DFT results

crystal	space group	case	experiment	functional	remark	result
orthorhombic RhP4	Immm	on the lattice of CoP4	-	DFT-LDA	-	average DOS within approximately ±0.2 eV of the Fermi level 0.304 states/eV per atom
cubic Sn4Ni5Co3V4	P-43m	-	-	DFT (PBE)	-	spin polarization near the Fermi level 1.93 %; largest atomic spin magnetic moment 0.054 μ_B
trigonal Cu2Au	P-3m1	-2% uniaxial strain along [0001]	-	DFT-LDA	-	lowest zone-center optical phonon frequency (negative if imaginary) 84.72 1/cm
orthorhombic AlB2N3	Imm2	-	-	HSE06@PBE	-	calculated smallest direct gap 4.728 eV
triclinic ordered Hf0.75Zr0.25O2	P1	-	-	DFT (PBEsol)	-	unit-cell edge length a 5.012 Å; cell length b 5.034 Å; cell length c 5.218 Å; density 9.519 g/cm^3; mean distance to the closest neighbouring atom 2.057 Å; distance from hafnium to the closest atom in its first coordination shell 2.024 Å
cubic GeNiSi	F-43m	-	-	MACE-MPA-0 (machine-learned potential)	-	average volume per atom 14.8 Å³/atom
Bi2ZrHfBr2	-	2D slab, +1% biaxial strain in its plane	-	DFT (PBE)	-	average DOS within approximately ±0.2 eV of the Fermi level 0.511 states/eV per atom; ΔE vs. the undeformed cell 1.306 meV per atom; mean in-plane 2D stress (positive = tensile) 0.614 N/m
NaCl-type ScAs	-	+1% biaxial strain in the (001) plane	-	DFT (PBE)	-	lowest zone-center optical phonon frequency (negative if imaginary) 218.5 1/cm
monoclinic MgSnO2	Cm	-	-	SevenNet-0+D3(BJ) (machine-learned potential)	-	formation enthalpy -1.86 eV per atom
rock-salt VC	Fm-3m	+1.6% biaxial strain in the (001) plane, other dimensions held	-	GFN1-xTB (tight binding)	-	ΔE vs. the undeformed cell 8.179 meV per atom; ⟨σ_∥⟩ (tension positive) 7.757 GPa
Hf2TeSeS2	-	sheet	-	WC	-	calculated smallest direct gap 0.709 eV
Ga6P5As	P-4m2	+0.5% uniaxial strain along [100]	-	DFT (PBEsol)	doubtful	conduction-band effective mass 0.31 m0
rhombohedral WBa3O6	R-3	-	-	PBE0@PBE	-	calculated smallest direct gap 5.457 eV
rhombohedral ordered Ga1.5Al0.5O3	R3	-	-	PET-OMat-S (machine-learned potential)	-	average volume per atom 9.7 Å³/atom
rhombohedral ordered Sn0.5Ge0.5Se	R-3m	+2.4% uniaxial strain along [11-20]	-	PET-OMat-S (machine-learned potential)	-	average volume per atom 25.4 Å³/atom
matlockite-type BaFCl	P4/nmm	-	volume 23.25 Å³/atom (diffraction)	r2SCAN meta-GGA	-	average volume per atom 23.3 Å³/atom
tetragonal MoVO5	P4/n	+1.2% shear strain between [001] and [110]	-	PET-OMat-S (machine-learned potential)	-	ΔE vs. the undeformed cell 0.080 meV per atom; shear stress σ_s 0.153 GPa
BiVN2F2	Cmmm	+6.75% shear strain between [001] and [100]	-	DFT-LDA	-	total magnetic moment per atom 0.16 μ_B/atom
trigonal CoLi2O2F	P-3m1	-	-	r2SCAN meta-GGA	-	total magnetic moment per atom 0.00 μ_B/atom
tetragonal ordered Ga0.8Al0.2P	I-4	on the lattice of Ga4AlAs5	-	DFT (PBEsol)	-	calculated band gap E_g 1.12 eV
PbHgS2	R-3m	-	-	PET-OMAD-S (machine-learned potential)	-	lowest zone-center optical phonon frequency (negative if imaginary) 56.81 1/cm
PbFe2ZrO6	R3	+2% uniaxial strain along [0001]	-	DFT (PBE)	-	total magnetic moment per atom 0.00 μ_B/atom
tetragonal FeSrCO2	P4/mmm	+2.4% biaxial strain in the (100) plane, other dimensions held	-	DFT (PBEsol)	-	mean distance to the closest neighbouring atom 2.092 Å; distance from strontium to the closest atom in its first coordination shell 2.721 Å; longest Sr bond length in the first coordination shell 2.854 Å
tetragonal ordered Mg0.625Cd0.375S	P-4	+0.5% uniaxial strain along [100]	-	WC	-	average volume per atom 23.8 Å³/atom
TaSi5C6	P3m1	-	-	GFN1-xTB (tight binding)	-	average volume per atom 11.7 Å³/atom
cubic Ag2Se	Pn-3m	-	Ag2Se (P212121): band gap 0.2 eV (polycrystal)	GW (G0W0@PBE)	-	calculated smallest direct gap 2.686 eV
TaNbN2	Amm2	-	-	r2SCAN meta-GGA	-	average volume per atom 10.7 Å³/atom
orthorhombic TaAlO4	Cmc2_1	-	TaAlO4 (alumotantite, Pbcn): density 7.47 g/cm³	DFT (PBE)	-	density 6.143 g/cm^3; mean distance to the closest neighbouring atom 1.851 Å; unit-cell edge length a 3.635 Å; cell length b 16.12 Å; cell length c 5.018 Å; mean Al-site bond distance (CN = 6) 2.091 Å
BaLaRu2O6	Fm-3m	-	-	SevenNet-l3i5 (machine-learned potential)	-	average volume per atom 13.1 Å³/atom
monoclinic ordered PtSi0.25Ge0.75	Pm	-	-	PET-MAD-S 1.6 (machine-learned potential)	-	average volume per atom 16.1 Å³/atom
Ge3C2	Cm	+0.75% biaxial strain in the (001) plane	-	GFN1-xTB (tight binding)	doubtful: it relaxed to a cell whose proportions differ from the given one's by over 8%	average volume per atom 14.7 Å³/atom
monoclinic CoMnTe2S2	Pm	+2.4% biaxial strain in the (001) plane	-	DFT (PBE)	doubtful	calculated band gap E_g 0.00 eV